Calculated properties

| Crystal | Symmetry | Case | Theory | Remark | Result | experiment |
|---|---|---|---|---|---|---|
| orthorhombic GaCdNO | Pca2_1, #29 | - | DFT (LDA) | - | calculated largest eigenvalue gap in the neighborhood of the Fermi level 0.507 eV; calculated gap between the highest occupied and lowest unoccupied levels 0.507 eV | - |
| monoclinic Nb10Ta5ScC8 | Pm, #6 | close pair | CHGNet 0.3.0 (machine-learned potential) | - | pairwise interaction energy ΔE_int (positive = repulsive) 0.156 eV | - |
| Ru3Pt2Ag | Cm | (010) surface, 6.8 Å film | mBEEF | - | density of states within about 0.2 eV of the Fermi energy 1.307 states/eV per atom | - |
| tetragonal UGeTe | I4/mmm, #139 | - | BEEF-vdW | - | density of states within about 0.4 eV of the Fermi energy 1.721 states/eV per atom; near-E_F spin polarization 78.33 %; maximum atom-resolved spin moment 1.990 μ_B | ordered moment = 1.5 μB (for U, 4 K, neutron powder diffraction) |
| rhombohedral NiPt3 | R-3m, #166 | - | SevenNet-l3i5 (machine-learned potential) | - | cell volume per atom 15 A^3/atom | - |
| monoclinic Sn2Ge3Se4Te | Cm, #8 | - | r2SCAN+SOC | doubtful: it includes the strain energy of another functional's geometry | formation energy per atom -0.2 eV atom⁻¹ | - |
| tetragonal AlNi5Se2 | I4/mmm, #139 | - | rVV10 | - | second-order elastic constant C33 65.68 GPa; second-order elastic constant C44 20.22 GPa; Poisson's ratio (Hill) 0.265 | - |
| hexagonal AuAgBa2As2 | P-6m2, #187 | - | DFT-PBEsol | - | formation energy per atom -0.9 eV atom⁻¹ | - |
| orthorhombic CdAg2GeS4 | Pmn2_1, #31 | As atom occupying a S lattice site (AsS) (site 2 of 3), 1 in 16 | DFT-HSE06 | - | calculated largest eigenvalue gap in the neighborhood of the Fermi level 0.908 eV; calculated gap between the highest occupied and lowest unoccupied levels 0.908 eV; total spin magnetic moment of the cell 1 μ_B; maximum atom-resolved spin moment 0.332 μ_B | undoped CdAg2GeS4 (orthorhombic, Pna2_1, Pna21): band gap = 2.32 eV |
| trigonal Al6P2AsSb3 | P3m1, #156 | neutral Al-site vacancy (VAl) (next to 3 P and 1 Sb), 48-atom cell, from the pure elements | vdW-DF-cx | doubtful: it includes the strain energy of another functional's geometry | formation energy 3.0 eV | - |
| AlTiSiN | P63mc | (10-10) surface, 9.8 Å film | DFT-HSE06 | doubtful: this k-mesh is coarse for a metal | workfunction 3.7 eV | - |
| tetragonal bismuth oxyselenide | I4/mmm, #139 | Si atom occupying a Se lattice site (SiSe), 1 in 5 | DFT-PBEsol | doubtful: the moment doesn't fit the electron count, so bands are partly filled on this k-mesh | total spin magnetic moment of the cell 1.897 μ_B; maximum atom-resolved spin moment 0.794 μ_B | - |